| formula | space group | case | functional | remark | result | measured |
|---|---|---|---|---|---|---|
| Zr₃TiTa₆Si₈ | P1 | - | r2SCAN meta-GGA | - | theoretical band gap 0.0 eV | - |
| ErZrBi | P4/nmm | - | r2SCAN meta-GGA | doubtful | density of states within about 0.2 eV of the Fermi level 2.140 states/eV per atom | - |
| Cd₂WMoN₄ | P6̄m2 | - | SevenNet-0 (machine-learned potential) | doubtful: it relaxed to a cell whose proportions differ from the given one's by over 8% | formation energy 0.0 eV/atom | - |
| hcp Ar | P63/mmc | - | r2SCAN+D3(BJ) | - | volume 37 Å³/atom | - |
| V₂Sn₃Se₁₀ | P3̄m1 | at 4 GPa | DFT-LDA | - | magnetic moment 0.2 μB/atom | - |
| pyrite-type GeN₂ | - | uniaxially strained by -3% along [111] | mBJ | - | onset of strong absorption (10 per μm) 4.922 eV; reflectance at 589 nm 16.77 %; refractive index at 589 nm 2.387; extinction coefficient at 589 nm 0.000; refractive index at 193 nm 3.130; extinction coefficient at 193 nm 0.479 | - |
| SnIrSSe3 | Pm | - | HSE06 hybrid DFT | - | density of states within about 0.2 eV of the Fermi level 0.307 states/eV per atom | - |
| Ag₃AsS₃Te | R3m | - | DFT (PBEsol) | - | electron effective mass 0.79 m_e | - |
| Fe2Co5Ni | I4/mmm | - | DFT (PBEsol) | - | lattice constant a 4.928 Å; lattice constant c 6.962 Å; density 9.135 g/cm³; mean distance to the nearest neighbour 2.463 Å; shortest distance from Fe to its first shell of neighbours 2.463 Å; longest distance from Fe to its first shell of neighbours 2.464 Å | - |
| FeTa2TeS5 | Cm | - | HISS | - | largest spin moment on one atom 2.538 μB | - |
| C16H4Cl4N4 | P-1 | - | HSE06+D3(BJ) | - | theoretical smallest direct gap 2.298 eV | - |
| Sn2Zn5S7 | R3m | - | PBEsol+D3(BJ) | - | theoretical band gap 0.0 eV | - |
| Ag₂CoSiTe₄ | I4̄2m | - | DFT (PBEsol) | - | volume 27 Å³/atom | - |
| Ag₂ZnSiSe₂Te₂ | C2 | - | PET-OMAD-S+D3(BJ) (machine-learned potential) | - | shear modulus (Hill average) 15.74 GPa; Young's modulus (Hill average) 43.13 GPa; Poisson's ratio (Hill average) 0.370; longitudinal speed of sound in a polycrystal 3.582 km/s; transverse speed of sound in a polycrystal 1.626 km/s; elastic Debye temperature 186.2 K | - |
| MgZnHg₂Te₄ | I4̄2m | under biaxial strain of +3% in the (001) plane | r2SCAN meta-GGA | - | volume 34 Å³/atom | - |
| t-zirconium dioxide | - | - | DFT (PBEsol) | - | formation energy -3.5 eV/atom | ZrO2 (P21/c): formation enthalpy -1101 kJ/mol (at 298.15 K) |
| Al₂TeO₆ | P3̄1m | ε_biax = +3% in the (112̄0) plane, all other strains zero | r2SCAN meta-GGA | - | theoretical band gap 1.8 eV | - |
| C₁₀H₉BrN₂O | P1̄ | - | r2SCAN+D3(BJ) | - | formation energy -0.1 eV/atom | - |
| Ge4SSe3 | Pm | - | PBE0 | - | theoretical band gap 2.3 eV | GeS0.25Se0.75 (alloy, Pnma): band gap 1.27 eV (nanostructure, diffuse reflectance) |
| C₂H₄Sb₄ | Cc | at 4.5 GPa | rVV10 | - | volume 16 Å³/atom | - |
| Mo₃Pt₁₂Al | P4/mmm | - | DFT (PBEsol) | - | density 18.43 g/cm³; mean distance to the nearest neighbour 2.752 Å; lattice constant a 3.906 Å; lattice constant c 15.68 Å; mean distance from the Mo site to its 12 nearest neighbours 2.765 Å | - |
| NaCaLaBr₆ | P3 | - | DFT (PBEsol) | - | volume 27 Å³/atom | - |
| Ni₅GaP | P4/mmm | under biaxial strain of +1.6% in the (100) plane | AM05 | - | density of states within about 0.2 eV of the Fermi level 0.192 states/eV per atom | - |
| Ti3V2Cr3 | Immm | - | r2SCAN meta-GGA | - | formation energy 0.1 eV/atom | - |